Calculated properties

| crystal | symmetry | system | measured | theory | result |
|---|---|---|---|---|---|
| Ag2ZnCl4 | Fmm2 | - | - | PBEsol | volume per atom 26 Å^3/atom |
| Hf4Ru5Zn | P4/mmm | under an applied pressure of 10 GPa | - | PBEsol | volume per atom 15 Å^3/atom |
| Ba2La2O5 | P21/c | +1.5% equibiaxial strain in (001), other strain components zero | - | HSE06 | calculated energy band gap 5.2 eV |
| W2MnPd9 | P4/mmm | - | - | r2SCAN | N(E) within ~0.4 eV of EF 0.647 states/eV per atom; near-EF spin polarization 48.97 %; Voigt–Reuss–Hill shear modulus 84.35 GPa; polycrystalline Young's modulus (Hill) 222.2 GPa; elastic modulus C11 286.6 GPa; elastic modulus C12 166.4 GPa |
| ordered PbSe0.5Te0.5 | P4/mmm | - | PbSe0.5Te0.5 (alloy, Fm-3m): band gap = 0.3 eV (300 K, optical gap) | HSE06 | calculated energy band gap 0.5 eV |
| coesite (SiO2) | C2/c | biaxially strained by +1% in the (100) plane | SiO2 (amorphous): electron mass = 0.5 m_e (film, tunnelling effective mass, thermally grown thin oxide, Fowler-Nordheim tunnelling) | r2SCAN | electron effective mass 0.48 m0 |
| Zn4SSePo2 | I-42m | ε_[110] = +3%, uniaxial | - | PBEsol | E(ε) − E(0) 4.303 meV per atom; uniaxial stress (tension positive) 1.857 GPa |
| Hf4CO | I41md | - | - | PBEsol | formation energy from the elements -1.2 eV atom⁻¹ |
| W3S2Se4 | P3m1 | +1.5% strain along [11-20], no Poisson relaxation | - | sX-LDA | calculated energy band gap 0.9 eV |
| V2Ti2O7 | Fd-3m | on the lattice of Al2Ti2O7 | - | HSE12s | largest on-site spin moment 1.924 μ_B |
| Mg3La3Pt2Pd | P-62m | - | - | HSEsol | calculated energy band gap 0.0 eV |
| Lu5Ru4In | P4/mmm | - | - | PET-OMat-S (machine-learned potential) | volume per atom 20 Å^3/atom |